First-principles data

orthorhombic LiCuMnSe2 (#43) by r²SCAN -> volume 20 Å³/atom
VSbO4 (P-421m) by r²SCAN+U -> volume 11 Å³/atom
cubic CrAl2H6 (#225) by r²SCAN -> volume 6 Å³/atom
rock-salt ZrN (Fm-3m) by HSE -> volume 12 Å³/atom [expt.: volume 11.99 Å³/atom (diffraction)]